DFT results

When an atomically thin sheet of rhombohedral Al2SeTe in R3m, rhombohedral (2-layer slab) is calculated with HSE06@PBE, the calculated band-gap energy is 2.0 eV. We ran MACE-MPA-0 (machine-learned potential) on a neutral carbon vacancy defect (VC) in rocksalt titanium monocarbide (Ti-rich limit, 32-atom supercell) and found that its energy of formation is -1.1 eV. We ran PBE0@PBE on an atomically thin sheet of monoclinic MoS3SeW in Cm, monoclinic (1L nanosheet) and found that its calculated band-gap energy is 3.0 eV. We ran PET-OMat-S (machine-learned potential) on vanadium on the zirconium site (next to 6 N) in trigonal CHfN2Zr2 in P3m1, trigonal (1 of 8 replaced) and found that its substitution energy is 2.1 eV. We ran r2SCAN on zircon-type scandium orthoarsenate in I41/amd, tetragonal and found that its formation energy per atom is -2.5 eV atom⁻¹. When the orthorhombic La4N2S3 (100) surface in Pnnm, orthorhombic (6.8 Å thick) is calculated with r2SCAN+D3(BJ), the electron affinity (EA) is 3.1 eV. When TiNiGe2 in Pmn21 is calculated with optB88-vdW, the density of states within about 0.2 eV of the Fermi energy is 0.417 states/eV per atom. We ran vdW-DF-cx on a (100) film of BaSi (about 7 Å thick, with La for the outermost Ba) and found that its density of states within about 0.2 eV of the Fermi energy is 1.134 states/eV per atom. We ran PBE on a neutral sulfur-on-cadmium antisite defect (SCd) (site 1 of 2) in monoclinic Cd2S5Zn3 in Cm, monoclinic (30-site supercell) and found that its mean radial shift ⟨Δr⟩ of the defect's first neighbours (negative if inward) is -0.036 angstrom and its max. displacement of host atoms is 0.355 angstrom. We ran PBE on trigonal Ge8SSe3Sn4Te8 in P3m1, trigonal and found that its atomic volume is 28 A^3/atom. We ran PBE+D3 on monoclinic Ge2MgO6Zn in C2/c, monoclinic and found that its electron band mass is 0.30 m₀. We ran PBEsol on the orthorhombic HfTi3 (100) surface in Imm2, orthorhombic (9.0 Å thick) and found that its density of states within about 0.2 eV of the Fermi energy is 1.121 states/eV per atom. When monoclinic In6SSe5 in Cm, monoclinic is calculated with r2SCAN+D3(BJ), the electron band mass is 0.13 m₀. When an atomically thin sheet of rhombohedral Bi2GeTe4 in R-3m, rhombohedral (2-layer slab) is calculated with rev-vdW-DF2, the valence band maximum below the vacuum level is 5.0 eV. When an atomically thin sheet of Ge3MgO4 is calculated with r2SCAN, the highest phonon frequency at q = 0 for the cell used in the calculation is 666.2 1/cm. When orthorhombic C3NTa2V2 in Fmm2, orthorhombic is calculated with PBEsol, the density of states within about 0.4 eV of the Fermi energy is 0.764 states/eV per atom and the enthalpy of mixing ΔH_mix from the Pmm2 end members TaVN2 and TaVC2 is 1.069 meV atom⁻¹. When orthorhombic LaTe2 (lanthanum ditelluride) in Pma2, orthorhombic is calculated with MACE-MPA-0 (machine-learned potential) (remark: doubtful), the atomic volume is 32 A^3/atom. Measurements on LaTe2 (P4/nmm) find a volume of 31.74 Å³/atom (diffraction). When the (010) face of lautite (AsCuS) (5.6 Å thick) is calculated with RPBE, the valence band maximum below the vacuum level is 4.8 eV. When monoclinic AlCu2InO4 in C2/m, monoclinic is calculated with PBEsol, the Hill-averaged shear modulus GH is 54.07 GPa, the Hill-averaged Young's modulus is 145.6 GPa, the ν_VRH is 0.346, the longitudinal acoustic velocity (polycrystalline average) is 6.244 km s⁻¹ and the transverse wave speed cT in a polycrystalline solid is 3.030 km s⁻¹. When the (110) surface of RuPtAuCu in Pmm2 (9.0 Å film) is calculated with PBE, the net magnetization is 0.1 μ_B/atom. When a sheet of BN in P-6m2 (3 layers) is calculated with HSE06@PBE, the valence band maximum below the vacuum level is 6.6 eV. We ran PBE+D3(BJ) on an atomically thin sheet of rhombohedral NbSSe in R3m, rhombohedral (1L nanosheet) and found that its cleaving energy is 0.6 J/m2. When the orthorhombic FeMo2 (001) surface in Fmmm, orthorhombic (19.3 Å thick) is calculated with PBE (remark: doubtful), the density of states within about 0.2 eV of the Fermi energy is 0.857 states/eV per atom and the largest single-site spin moment (m_max) is 2.247 μ_B. We ran PBE on tetragonal C2NbTa in P4/mmm, tetragonal (remark: doubtful: it includes the strain energy of another functional's geometry) and found that its formation energy per atom is -0.6 eV atom⁻¹. We ran PBEsol on TaVNbWO8 in Imm2 and found that its average distance from V to its 6 nearest neighbors is 1.944 angstrom. We ran RPBE on In3P2As in Imm2 (remark: without LO-TO splitting) and found that its highest phonon wavenumber at q = 0 (without LO–TO splitting) is 302 1/cm. When Fe2Ni in P-3m1 is calculated with PBEsol, the lattice parameter a is 3.960 angstrom and the c is 2.413 angstrom. We ran r2SCAN on zirconium on the scandium site (ZrSc) in monoclinic AlN4Sc2Y in C2/m, monoclinic (25% Zr-doped, biaxial ε∥ = +1% in (100) (parent hex. {0001})) and found that its calculated widest band gap in the vicinity of the Fermi level is 0.754 eV and its calculated highest occupied to lowest unoccupied eigenvalue gap is 0.000 eV. When the 2H-germanium (11-20) surface (10.0-Å-thick slab passivated with hydrogen) is calculated with PBE+rVV10L, the electron affinity (EA) is 3.4 eV. We ran PBE on the L11 CoPt (11-20) surface in R-3m, rhombohedral (8.1 Å thick) and found that its calculated band-gap energy is 0.0 eV. When bulk CoPt (P4/mmm) is measured, the band gap is 0 eV (metallic, no gap). We ran PBEsol on the orthorhombic Mo2N2RuTi (100) surface in Imm2, orthorhombic (4.2 Å thick) and found that its average nearest-neighbour interatomic distance is 2.049 angstrom, its vertical distance between the film's topmost and bottommost nuclei is 2.618 angstrom and its shortest interatomic distance is 2.004 angstrom. We ran PBE on tetragonal FeMnNi2 in I-4m2, tetragonal and found that its net magnetization is 1.8 μ_B/atom.